First-principles data

compound & symmetry & case & experimental value & functional & remark & result \\
\hline
Nb1 Sn2 Te6 & C2/m & - & - & r²SCAN+rVV10 & without LO-TO splitting & highest Γ-point phonon frequency 185 cm⁻¹ \\
Sn2GeSe6 & R-3 & - & - & vdW-DF2 & - & E$_f$ -0.16 eV atom⁻¹ \\
Al2 Ga4 P5 Sb1 & P3m1 & fixed Ga$_4$Al$_2$As$_5$Sb cell & - & PET-OMat-S (machine-learned potential) & without LO-TO splitting & highest Γ-point phonon frequency 367 cm⁻¹ \\
Ga1 In3 S4 & Cmcm & - & - & DFT-HSE06 & - & E$_f$ -0.59 eV atom⁻¹ \\
Cd1 O1 & Fm-3m & biaxial ε$_∥$ = +0.8%, (001) plane & unstrained Cd1 O1 (rocksalt, Fm-3m): highest zone-centre phonon = 262 cm⁻¹ (infrared measurements) & DFT-PBEsol & without LO-TO splitting & highest Γ-point phonon frequency 283 cm⁻¹ \\
Ga2 N1 Sc6 & Fm-3m & - & - & DFT-r2SCAN & - & E$_f$ -0.85 eV atom⁻¹ \\
Au1 Cs3 I2 & I4/mmm & - & - & DFT-HSE06 & - & calculated minimum vertical band gap 3.389 eV; direction-averaged hole mass m$_h$ (harmonic mean) 1.324 m_e; Hill-averaged shear modulus G$_H$ 4.14 GPa; Hill Young's modulus E$_H$ 10.65 GPa; C$_{11}$ 13.61 GPa; C$_{12}$ 8.81 GPa \\
N1 Nb1 O2 Sr1 & P4mm & - & - & MACE-MPA-0 (machine-learned potential) & doubtful: it relaxed to a cell whose proportions differ from the given one's by over 8% & V/N 14.1 Å³/atom \\